Simulation summary

compound	space group	case	experiment	functional	remark	result
V₄Cr₂Mn₃	P-3m1, #164	-	-	PET-OMat-S (machine-learned potential)	-	shear modulus (Hill average) 98.77 GPa; Young's modulus (Hill average) 256.4 GPa; elastic constant C11 335.8 GPa; elastic constant C12 140.6 GPa; elastic constant C13 158.8 GPa; elastic constant C33 317.3 GPa
Ni₂CuAl	I-4m2, #119	-	-	AM05	-	density of states within about 0.4 eV of the Fermi level 0.728 states/eV per atom
ErMn₂Si₂	I4/mmm, #139	-	-	r²SCAN	doubtful: it includes the strain energy of another functional's geometry	formation energy -0.6 eV per atom
SnGe₅Si₂	Pm, #6	-	-	B1WC	doubtful	calculated widest gap near the Fermi level 0.207 eV; calculated gap between filled and empty levels 0.207 eV
Nb₂WMo₈	C2/m, #12	(100) surface, 7.8 Å thick	-	r²SCAN	-	work function 3.9 eV
Cu₃AsS₄	P-43m, #215	As-site Co (CoAs), 1 in every 4 substituted	-	PBEsol	-	density of states within about 0.4 eV of the Fermi level 0.482 states/eV per atom
ScSb₃Se₄Te₂	-	Sb-site Cd (CdSb) (site 3 of 3) in a sheet, 1 in every 6 substituted	-	PBEsol	doubtful	net spin moment of the cell 0.145 μB; largest spin moment on one atom 0.029 μB
Na2ThF6	P-31m	neutral Na vacancy, 27-atom cell, from the pure elements	-	r²SCAN	-	formation energy 7.6 eV
Nb₂Mo₃	R-3m, #166	-	-	LDA	doubtful: it includes the strain energy of another functional's geometry	formation energy -0.1 eV per atom
SrZn₂P₂	P-3m1, #164	-	a = 4.1 Å (powder, Guinier X-ray diffraction)	HSE06	-	lattice constant a 4.101 Å; lattice constant c 7.111 Å; density 4.494 g/cm³; mean distance to the nearest neighbour 2.586 Å; shortest distance between two atoms 2.466 Å
MgAu₂AgAl₂	P-3m1, #164	(10-10) surface, 15.5 Å thick	-	r²SCAN	-	work function 4.7 eV
Cd3Zn4Te7	R3m	-	-	PBEsol	-	bulk modulus 45 GPa
TiMoCN	P63mc	neutral Mo-on-Ti antisite, 32-atom cell	-	PBEsol	-	density of states within about 0.4 eV of the Fermi level 0.637 states/eV per atom; spin polarisation near the Fermi level 1.29 %; net spin moment of the cell 2.402 μB; largest spin moment on one atom 0.285 μB
CdZn₃S₂Se₂	Amm2, #38	S-site As (AsS) (next to 2 Cd and 2 Zn), 25% As substitution	-	mBJ	doubtful	net spin moment of the cell 1 μB
LaPdGa₂Si	C2, #5	Si-site In (InSi), 1 in every 5 substituted	-	HSE06	-	density of states within about 0.4 eV of the Fermi level 0.246 states/eV per atom
GeAs₂Te₄	R-3m, #166	Ge-site P (PGe), 1 in every 4 substituted	-	r2SCAN+rVV10	doubtful	lattice constant c 40.31 Å
Pb₄SnSe₂Te₃	C2/m, #12	-	-	SevenNet-l3i5 (machine-learned potential)	-	bulk modulus 41 GPa
Rb₂AuCl	R-3m, #166	(10-10) surface, 6.8 Å thick	-	HSE06	-	calculated band gap 1.6 eV
LaZnAl	C2/m	(110) surface, 15.8 Å film	-	r2SCAN+SOC	-	calculated band gap 0.0 eV
CuGaGe	F-43m	(110) surface, 10.2 Å film	-	HSE06	doubtful: it includes the strain energy of another functional's geometry	surface energy 0.8 J/m²
rhombohedral β-CuCNS	-	Cu-site Ge (GeCu), 1 in every 16 substituted	-	r2SCAN+D3(BJ)-ATM	-	net spin moment of the cell 1 μB; largest spin moment on one atom 0.134 μB
Ga₂Al₆As₅Sb₃	Cm, #8	neutral As interstitial (Asᵢ), 48-atom supercell	-	r²SCAN	-	calculated widest gap near the Fermi level 0.233 eV; calculated gap between filled and empty levels 0.000 eV
tetragonal SrMoO₄	-	Mo-site Co (CoMo), 1 in every 8 substituted	-	HSE06	doubtful	calculated widest gap near the Fermi level 1.481 eV
Zr₂AgAl	I4/mmm, #139	-	-	EAM (force field)	-	elastic constant C44 39.11 GPa; Poisson's ratio (Hill average) 0.401; longitudinal speed of sound in a polycrystal 4.473 km/s; transverse speed of sound in a polycrystal 1.820 km/s; elastic Debye temperature 223.9 K